DFT results

At the DFT (PBEsol) level, Cu2Si2Sr [#139] (remark: without LO-TO splitting) shows a highest optical phonon frequency at Γ of 346 cm-1.
According to PET-OMat-S (machine-learned potential), CMoW [#160] (remark: without LO-TO splitting) has a highest optical phonon frequency at Γ of 612 cm-1.
At the PET-MAD-S 1.6 (machine-learned potential) level, hexagonal PtSn (remark: without LO-TO splitting) shows a highest optical phonon frequency at Γ of 185 cm-1.
According to DFT (PBEsol), CMo2N2Ta [#156] (remark: without LO-TO splitting) has a highest optical phonon frequency at Γ of 704 cm-1.
According to DFT (PBEsol), InN2Sc [#166] (remark: without LO-TO splitting) has a highest optical phonon frequency at Γ of 580 cm-1.
Measurements on Ge (4-layer polytype, P63/mmc) at ambient pressure find a highest zone-centre phonon of 299 cm⁻¹ (powder, Raman). According to PET-OMAD-S (machine-learned potential), 2H-Ge (at 1.5 GPa) (remark: without LO-TO splitting) has a highest optical phonon frequency at Γ of 292 cm-1.
According to r2SCAN meta-GGA, CTiW [#119] (remark: without LO-TO splitting) has a highest optical phonon frequency at Γ of 797 cm-1.
At the rev-vdW-DF2 level, CP2Sr [#166] (remark: without LO-TO splitting) shows a highest optical phonon frequency at Γ of 1257 cm-1.
In the lab, ORb (Immm) shows a highest zone-centre phonon of 782 cm⁻¹ (powder, Raman). According to DFT (PBEsol), ORb [#194] (remark: without LO-TO splitting) has a highest optical phonon frequency at Γ of 807 cm-1.
At the MACE-MPA-0 (machine-learned potential) level, BaGa2H2 [P-3m1] (remark: without LO-TO splitting) shows a highest optical phonon frequency at Γ of 1334 cm-1.
According to DFT (PBEsol), CoCuGa2 [Fm-3m] (on the lattice of CoCuAl2) (remark: without LO-TO splitting) has a highest optical phonon frequency at Γ of 210 cm-1.
According to PET-MAD-S 1.6 (machine-learned potential), MgO2Zn [#160] (remark: without LO-TO splitting) has a highest optical phonon frequency at Γ of 561 cm-1.
According to DFT (PBEsol), BIn2PSb2 [#119] (remark: without LO-TO splitting) has a highest optical phonon frequency at Γ of 488 cm-1.
According to PET-OMAD-S (machine-learned potential), cubic O3Re (-2.25% uniaxial strain along [110]) (remark: without LO-TO splitting) has a highest optical phonon frequency at Γ of 750 cm-1.
In experiments on CuInO2 (3-layer polytype, R-3m) at ambient pressure, the highest zone-centre phonon is 678 cm⁻¹ (powder, Raman). At the DFT (PBE) level, 3R-CuInO2 (at 6 GPa) (remark: without LO-TO splitting) shows a highest optical phonon frequency at Γ of 665 cm-1.
At the PET-OMAD-S (machine-learned potential) level, Al2GaPSb2 [#8] (remark: without LO-TO splitting) shows a highest optical phonon frequency at Γ of 400 cm-1.
According to AM05, Ag7Li [#225] (remark: without LO-TO splitting) has a highest optical phonon frequency at Γ of 302 cm-1.
At the PET-OMAD-S (machine-learned potential) level, β-CuPd (remark: without LO-TO splitting) shows a highest optical phonon frequency at Γ of 220 cm-1.
At the DFT (PBEsol) level, Y2ScAlN4 [R-3m] (remark: without LO-TO splitting) shows a highest optical phonon frequency at Γ of 639 cm-1.
As measured, AlP (zincblende, F-43m) at ambient pressure has a zone-centre TO phonon of 439.4 cm⁻¹ (single crystal). According to DFT (PBEsol), zinc-blende AlP (at 6 GPa) (remark: without LO-TO splitting) has a highest optical phonon frequency at Γ of 468 cm-1.
According to DFT (PBEsol), Ba2N [#166] (+3% biaxial strain in the (0001) plane) (remark: without LO-TO splitting) has a highest optical phonon frequency at Γ of 302 cm-1.
At the PET-OMat-S (machine-learned potential) level, AgAl2Cu [#123] (remark: without LO-TO splitting) shows a highest optical phonon frequency at Γ of 302 cm-1.
At the PET-OMAD-S (machine-learned potential) level, half-Heusler BiFeNb [#216] (remark: without LO-TO splitting) shows a highest optical phonon frequency at Γ of 248 cm-1.
According to DFT (PBEsol), GaN2Sc [#156] (at 10 GPa) (remark: without LO-TO splitting) has a highest optical phonon frequency at Γ of 658 cm-1.